Calculated properties

Crystal	Symmetry	System	Theory	Remark	Result	measured
LiSrN	P42/mmc	neutral N vacancy, 24-atom cell	PBE+D3	doubtful: the moment doesn't fit the electron count, so bands are partly filled on this k-mesh	calculated widest DOS gap near the Fermi level EF 0.562 eV; calculated gap between the highest occupied and lowest unoccupied levels 0.000 eV	-
AgAu(101) slab	P4/mmm	d_slab = 11.7 Å	PBEsol	-	surface formation energy 1.04 J/m2	-
Rh	Fm-3m	neutral Rh interstitial, 27-atom cell	PBE	-	largest displacement magnitude among host-lattice atoms 0.371 Å	-
AgAlTe2	P3m1	(11-20) surface, 4.4 Å film	PBE	-	electron affinity 3.28 eV	-
CaHF(110) slab	F-43m	d_slab = 7.7 Å	HSE06@PBE	-	calculated lowest direct bandgap 5.277 eV	-
MgSn2Zn3S3Se3	P31m	-	PBE+D3(BJ)	-	volume 25.0 A^3/atom	-
wurtzite GaAs(11-20) slab	-	d_slab = 6.1 Å	r2SCAN	-	surface formation energy 0.67 J/m2	GaAs (zinc-blende, F-43m): surface energy = 0.86 J/m² ((110) face)
CsScMoWO8	P3m1	-	r2SCAN	-	electron band mass 1.26 m0	-
Bi₂InSbS₆	Cm	free-standing 2D crystal, 1-layer-thick film	HSE06@PBE	doubtful	E_vac − E_VBM 6.84 eV	-
WMo₃Se₂Te₆	P3m1	Sb_Te defect (site 4 of 6), substitution level 1/18	rev-vdW-DF2	-	energy of substitution 1.14 eV	-
CrB-type VB(001) slab	Cmcm	d_slab = 8.9 Å	PBE	-	average nearest-neighbor distance ⟨dNN⟩ 1.973 Å; separation of the film's two opposite outermost atomic planes 7.304 Å; shortest interatomic contact 1.739 Å	-
beta-MgCl₂	-	-	PBE+D3	-	volume 22.7 A^3/atom	volume = 22.68 Å³/atom (diffraction)
rock-salt NaBr	Fm-3m	(110) surface, 12.6 Å film	PET-OMAD-S+D3(BJ) (machine-learned potential)	-	surface formation energy 0.50 J/m2	NaBr (Fm-3m): surface energy = 0.178 J/m² ((001) face, extrapolated to 0 K, cleavage or contact angle)
PdNiIn3	P3m1	(11-20) surface, 4.4 Å film	revPBE	doubtful	electronic density of states near the Fermi level (within about 0.2 eV) 0.689 states/eV per atom	-
In₂AlPAs₂	Cm	neutral V_In defect, 30-site supercell, all Δμ = 0 relative to the elemental phases	r2SCAN	-	energy of formation 4.03 eV	-
WSTe	R3m	free-standing 2D crystal, 3 layers thick	vdW-DF	-	calculated Eg 0.00 eV	-
L10 PdZn(101) slab	-	d_slab = 17.7 Å	r2SCAN	-	work function 4.69 eV	-
Sc₂InGaO₆	R3	neutral V_Sc defect (site 2 of 2), 40-atom supercell	r2SCAN	-	net magnetic moment of the simulation cell (spin only) 3 Bohr magnetons; largest atomic spin magnetic moment 0.613 Bohr magnetons	-
RuCuAl₁₂	Amm2	Ga_Al defect (next to 9 Al and 2 Ru), substitution level 1/48	r2SCAN	doubtful: the k-mesh, or the interpolation on it, may be too coarse	a-axis length 8.836 Å; unit-cell edge length b 7.545 Å; unit cell dimension c 6.519 Å	-
ZnInAlO₄	Imma	-	LDA	-	calculated Eg 2.11 eV	-
NiAl(11-20) slab	R-3m	d_slab = 8.2 Å	EAM (force field)	-	surface formation energy 1.72 J/m2	-
Bi2Te3-type In₂Te₃	-	Bi_Te defect (6-fold site), with 4.76% bismuth	PBE+D3	-	electronic density of states near the Fermi level (within about 0.4 eV) 0.367 states/eV per atom	-
TeSe(001) slab	P4/mmm	d_slab = 9.4 Å	PBE+D4	-	surface formation energy 0.37 J/m2	-
Al₂InGaTeSe₃	Cm	free-standing 2D crystal, 1-layer-thick film	PBE+D3(BJ)	doubtful	E_vac − E_VBM 5.76 eV	-